Compound, Symmetry, System, Functional, Result, measured
AlInN2, R3m, "O(N) defect (next to 1 Al and 3 In), 1-in-14 replacement", r²SCAN, length of lattice vector a 3.294 Å; c 16.56 Å; average bond length at the dopant site (4 nearest neighbors) 2.089 Å; relative change in mean atomic volume 0.350 %, -
AlGaO3, Cm, -, GGA-PBE, length of lattice vector a 12.22 Å; b lattice parameter 3.009 Å; c 5.770 Å; calculated density 4.664 g/cc; average nearest-neighbor distance 1.841 Å; lattice angle β of the conventional cell 103.8 °, -
CdHg3Se2Te2, Cmm2, -, GGA-PBE, length of lattice vector a 9.129 Å; b lattice parameter 9.130 Å; c 6.448 Å; calculated density 6.966 g/cc; average nearest-neighbor distance 2.756 Å; mean nearest-neighbour (NN) distance of selenium for a coordination number of 4 2.740 Å, -
N3TiZr2, I4/mmm, -, GGA-PBE, length of lattice vector a 3.187 Å; c 13.51 Å; calculated density 6.593 g/cc; average nearest-neighbor distance 2.195 Å; minimum distance between any two atoms 2.172 Å, -
CuRu3, P-6m2, -, GGA-PBE, length of lattice vector a 2.700 Å; c 8.558 Å; calculated density 11.27 g/cc; average nearest-neighbor distance 2.630 Å; minimum distance between any two atoms 2.612 Å, -
Al4S2SeTe, P3m1, "Ge(Al) defect (site 3 of 4), 1-in-16 replacement", PBE+D3(BJ), length of lattice vector a 3.713 Å; c 16.08 Å; average bond length at the dopant site (4 nearest neighbors) 2.600 Å; relative change in mean atomic volume -1.189 %, -
AsIn2N, R3m, "Sn(In) defect (3-fold site), 7.14% Sn doping", GGA-PBEsol, length of lattice vector a 3.878 Å; c 19.73 Å; average bond length at the dopant site (3 nearest neighbors) 2.359 Å; relative change in mean atomic volume 0.657 %, -
CMoSTi, P-6m2, -, GGA-PBE, length of lattice vector a 3.213 Å; c 11.36 Å, -
VCr2O6, P42/mnm, "Nb substituting for V, 1 in 4", GGA-PBEsol, length of lattice vector a 4.482 Å; c 8.630 Å; average bond length at the dopant site (6 nearest neighbors) 1.962 Å; relative change in mean atomic volume 1.943 %, -
AlIn3N4, P3m1, -, GGA-PBEsol, length of lattice vector a 3.419 Å; c 11.17 Å; calculated density 6.275 g/cc; average nearest-neighbor distance 2.048 Å; mean nearest-neighbour (NN) distance of aluminum for a coordination number of 4 1.997 Å, -
CrCuO2, C2/m, "Mn(Cr) defect, 1-in-8 replacement", GGA-PBEsol, length of lattice vector a 4.936 Å; b lattice parameter 2.978 Å; c 5.964 Å; average bond length at the dopant site (6 nearest neighbors) 2.007 Å; relative change in mean atomic volume 0.624 %, -
WMoSe4, P-6m2, "As substituting for Se (next to 3 W), 1 in 16", PBE+D3(BJ), length of lattice vector a 3.289 Å; c 12.57 Å; average bond length at the dopant site (3 nearest neighbors) 2.531 Å; relative change in mean atomic volume -0.938 %, -
BrNTi2, P-6m2, "C(N) defect, -1% biaxial strain in the (0001) plane (indexed on the ordered cell), 1 in 9", GGA-PBEsol, length of lattice vector a 3.035 Å; c 6.499 Å; average bond length at the dopant site (6 nearest neighbors) 2.175 Å; relative change in mean atomic volume 0.123 %, -
zinc-blende NSc, -, -, r²SCAN, length of lattice vector a 4.872 Å; calculated density 3.387 g/cc; average nearest-neighbor distance 2.110 Å; minimum distance between any two atoms 2.110 Å, "NSc (cubic, Fm-3m): density 4.21 g/cm³ (theoretical (fully dense) density)"
AgMgSb, I-4m2, +1.2% biaxial strain in the (001) plane, GGA-PBEsol, length of lattice vector a 4.631 Å; c 6.366 Å, -
Bi2Sb2Se3Te3, Cm, -, GGA-PBE, length of lattice vector a 21.26 Å; b lattice parameter 4.257 Å; c 7.397 Å; calculated density 6.391 g/cc; average nearest-neighbor distance 2.912 Å; lattice angle β of the conventional cell 96.02 °, -
CaCu5-type LaNi5, -, -, GGA-PBE, length of lattice vector a 5.002 Å; c 3.983 Å; calculated density 8.318 g/cc; average nearest-neighbor distance 2.531 Å; mean nearest-neighbour (NN) distance of nickel for a coordination number of 6 2.468 Å, "a = 5.016 Å (295 K, neutron powder diffraction), density 8.3 g/cm³"
AsGa3PSb, P3m1, "Be(Ga) defect (next to 1 As and 3 Sb), 1-in-12 replacement", LDA, length of lattice vector a 3.966 Å; c 9.877 Å; average bond length at the dopant site (4 nearest neighbors) 2.323 Å; relative change in mean atomic volume -2.905 %, -
S3Sb2, R-3m, "I(S) defect (3-fold site), 1-in-21 replacement", PBE+D3(BJ), length of lattice vector a 3.949 Å; c 27.38 Å; average bond length at the dopant site (3 nearest neighbors) 3.137 Å; relative change in mean atomic volume 4.303 %, -
CMo2N2Nb, P-6m2, -, GGA-PBEsol, length of lattice vector a 2.894 Å; c 8.438 Å, -
HfO8Ti2Zr, Pmm2, "F(O) defect (site 4 of 8), 1-in-16 replacement", GGA-PBE, length of lattice vector a 3.948 Å; b lattice parameter 3.966 Å; c 10.12 Å; average bond length at the dopant site (3 nearest neighbors) 2.247 Å; relative change in mean atomic volume 1.156 %, -
BeO2Zn, I-42d, -, GGA-PBE, length of lattice vector a 4.299 Å; c 7.995 Å; calculated density 4.782 g/cc; average nearest-neighbor distance 1.752 Å; minimum distance between any two atoms 1.671 Å, -
KLiTe, P4/nmm, -1% biaxial strain in the (001) plane, GGA-PBE, length of lattice vector a 4.795 Å; c 7.856 Å, unstrained KLiTe (P4/nmm): a = 4.839 Å (Guinier X-ray powder diffraction)
AlN4Sc3, R-3m, "Cd(Al) defect, 1-in-4 replacement", r²SCAN, length of lattice vector a 3.155 Å; c 30.56 Å; average bond length at the dopant site (6 nearest neighbors) 2.285 Å; relative change in mean atomic volume 2.975 %, -
CNNbTa, P3m1, "P(C) defect, 25% P doping", GGA-PBEsol, length of lattice vector a 3.059 Å; c 5.573 Å; average bond length at the dopant site (6 nearest neighbors) 2.353 Å; relative change in mean atomic volume 5.707 %, -
HfN3NbZr, P3m1, -, r²SCAN, length of lattice vector a 3.194 Å; c 7.781 Å; calculated density 9.773 g/cc; average nearest-neighbor distance 2.232 Å; minimum distance between any two atoms 2.217 Å, -
Al4BSb5, Imm2, -, GGA-PBEsol, length of lattice vector a 4.204 Å; b lattice parameter 21.22 Å; c 6.007 Å; calculated density 4.508 g/cc; average nearest-neighbor distance 2.516 Å; mean nearest-neighbour (NN) separation for antimony 2.458 Å, -
BaBe3O4, P-62c, -, GGA-PBE, length of lattice vector a 4.683 Å; c 9.273 Å, -
GeSi7, R3m, -, GGA-PBEsol, length of lattice vector a 3.862 Å; c 37.76 Å, -
CdTe2Zn, P3m1, -, GGA-PBEsol, length of lattice vector a 4.434 Å; c 21.89 Å, -
Ba2O6SnTi, Fm-3m, "Sc(Sn) defect, 1-in-4 replacement", GGA-PBEsol, length of lattice vector a 8.125 Å; average bond length at the dopant site (6 nearest neighbors) 2.113 Å; relative change in mean atomic volume 0.323 %, -
HfZrSe3S3, Pm, -, PBE+D3(BJ), length of lattice vector a 5.243 Å; b lattice parameter 3.647 Å; c 9.089 Å, -